Crystal  Space group  Case  Method  Remark  Volume per atom [Å³/atom]  measured
ordered Hf0.5Zr0.5S2  P-4m2, No. 115  -  r²SCAN  -  20.6  -
MgGeN2  R-3m, No. 166  biaxially strained by -1% in the (0001) plane  MACE-MPA-0+D3(BJ) (machine-learned potential)  -  9.4  -
ordered Hf0.5Zr0.5O2  P-4m2, No. 115  biaxially strained by +2% in the (001) plane  GGA-PBEsol  -  11.3  -
BN  Fmm2  at 3 GPa  rev-vdW-DF2  -  8.4  BN (F-43m) at ambient pressure: volume 5.91 Å³/atom (diffraction)
Ca4PSbO  I4mm, No. 107  biaxially strained by -0.8% in the (001) plane  PBE+D3(BJ)  -  23.1  -
HfTiO4  P-4m2  -  PET-OMAD-S (machine-learned potential)  -  10.3  -
lithium copper phosphide LiCu2P2  I4/mmm, No. 139  -  PET-OMat-S (machine-learned potential)  -  14.4  volume 14.43 Å³/atom (diffraction)
Ge3Si  R3m  -  GGA-PBEsol  -  22.5  -
LiAuS  Fddd  -  MACE-MPA-0 (machine-learned potential)  -  19.7  volume 18.69 Å³/atom (153 K, diffraction)
intermetallic LuYOsMg  F-43m, No. 216  +1.6% axial strain in the [110] direction  PET-OMat-S (machine-learned potential)  -  21.6  -
PbVCSn  Pmm2, No. 25  -  revPBE  -  24.1  -
La2SiGeO7  Cm  -  r²SCAN  -  15.2  -
barium strontium iridium oxide BaSrIrO4  I4mm, No. 107  biaxially strained by +1.2% in the (001) plane  GGA-PBEsol  -  14.5  -
Fe2Co3Ni3  P-4m2  -  EAM (force field)  -  11.2  -
intermetallic PdPb2  I4/mcm, No. 140  -  GGA-PBEsol  -  22.9  volume 22.95 Å³/atom (diffraction)
gold copper iodide AuCu2I3  P3m1, No. 156  -  PBE+D4  -  29.1  -
Cd4GeS6  Cc, No. 9  -  GGA-PBE  -  24.8  volume 23.06 Å³/atom (293 K, diffraction)
Fe6GaBi  P-6m2  -  GGA-PBE  -  13.8  -
SrAlSn  P63/mmc  -  GGA-PBEsol  -  27.7  -
ordered CdS0.8Te0.2  R-3m, No. 166  -  LDA  -  20.9  -
matlockite (PbFCl)  P4/nmm  -2% biaxial strain in the (100) plane  GGA-PBEsol  -  19.5  unstrained PbFCl (P4/nmm): volume 20.40 Å³/atom (diffraction)
rock-salt VC  Fm-3m  at 10 GPa  LDA  -  8.3  VC (Fm-3m) at ambient pressure: volume 9.14 Å³/atom (diffraction)
ordered Zr0.5Ti0.5Si  Pmc21, No. 26  +2% axial strain in the [001] direction  PET-OMat-S (machine-learned potential)  -  16.6  -
ordered Mg0.5Zn0.5O  P3m1, No. 156  biaxially strained by +3% in the (0001) plane  rigid-ion Morse (force field)  doubtful: it relaxed to a cell whose proportions differ from the given one's by over 8%  10.6  -